crystal & space group & functional & mean atomic volume [A^3/atom] & experiment \\
\hline
Co$_{3}$Zn$_{2}$C & P4$_{3}$32 & PBE & 10.4 & - \\
InAlAsSb & Pm & PBE+D3 & 29.3 & - \\
WS$_{2}$ & R$\bar{3}$m & GFN1-xTB (tight binding) & 16.4 & WS2 (R3m): volume 17.74 Å³/atom (diffraction) \\
Pb$_{2}$Bi$_{2}$O$_{5}$ & P2$_{1}$/c & PBEsol & 17.4 & - \\